Simulation summary

Al2AsSb in Pmm2
functional: PBEsol
aggregate compressional wave velocity V_P: 5.133 km s⁻¹
polycrystalline shear wave velocity: 2.885 km s⁻¹
Debye temperature (elastic): 323.3 K

Al₃InP₂Sb₂ in Cm, No. 8, -1% isotropic strain within the (001) plane
functional: SevenNet-0 (machine-learned potential)
remark: without LO-TO splitting
maximum zone-center phonon frequency (no LO-TO splitting): 404 cm-1

Ag₂TlCsBr₃Cl in P1, No. 1
functional: PET-MAD-S 1.6 (machine-learned potential)
compression modulus: 12 GPa

InAlCdSeTe₃ in P1, No. 1
functional: r2SCAN+D3(BJ)-ATM
calculated energy gap: 1.74 eV

Te₂O₂SeS in Pm, No. 6
functional: r2SCAN+D3(BJ)
maximum zone-centre vibrational frequency of the computational cell: 621.2 cm-1

TiAg₃LiSe₄ in P-43m, No. 215
functional: HSE06
calculated minimum direct band gap: 2.561 eV
harmonic mean of the directional hole effective masses: 0.590 m_e

ZrMg in P-3m1, No. 164
functional: HSE06
remark: doubtful
mean magnitude of the group velocity on the Fermi surface: 3.704 10⁵ m/s

TiHf₃CN₃ in Pm-3m, No. 221
functional: MACE-MPA-0 (machine-learned potential)
compression modulus: 298 GPa

Al₂Zn₄Ag in C2/m, No. 12
functional: PBEsol
remark: doubtful
N(E) within ~0.2 eV of E_F: 0.338 states/eV per atom

GaAlIn₂Se₄ in C2, No. 5
functional: AM05
remark: doubtful: it relaxed to a cell whose proportions differ from the given one's by over 8%
effective mass of electrons: 0.46 m_e

ordered Si₀.₅Sn₀.₂₅Ge₀.₂₅ in Cc, No. 9, -2% uniaxial strain parallel to [001]
functional: HSE06
longest Ge–neighbour distance in the first coordination sphere: 2.630 Å
avg. transverse strain ε_T: 0.428 %

orthorhombic LaScO3 in Pnma, +0.8% biaxial strain in the (001) plane
functional: r2SCAN
length of lattice vector a: 5.842 Å
length of lattice vector b: 8.162 Å
unit-cell parameter c: 5.641 Å
crystallographic density D_x: 5.726 g cm⁻³
mean NN distance: 2.161 Å
smallest first-neighbour distance of scandium: 2.099 Å
measured: LaScO3 (Pnma): a = 5.794, b = 8.095, c = 5.678 Å (295 K, on the paper's own axes); unstrained LaScO3 (perovskite, Pnma): density = 5.786 g/cm³ (from unit-cell volume)

ordered Mo₂Si₀.₂₅Ge₀.₇₅ in P422, No. 89
functional: r2SCAN-L
N(E) within ~0.4 eV of E_F: 0.822 states/eV per atom
excess enthalpy over a mechanical mixture of I4/mcm Mo₂Si and I4/mcm Mo₂Ge: 6.906 meV atom⁻¹

Al3P2Sb in I-4m2, +2% uniaxial strain along [001]
functional: HSE06
calculated energy gap: 1.46 eV

CsInBr2 in R-3m
functional: HSE06
calculated minimum direct band gap: 3.728 eV

SnPb₄Se₂Te₃ in R3m, No. 160
functional: PBEsol
formation energy per atom: -0.42 eV per atom